Calculated properties

1. Y5AuTe4 (No. 87): r2SCAN+rVV10 cell volume per atom 28.6 Å3/atom
2. BaZn2Sn2 (No. 129): DFT (r2SCAN) cell volume per atom 25.6 Å3/atom; vs experiment: volume = 24.92 Å³/atom (diffraction)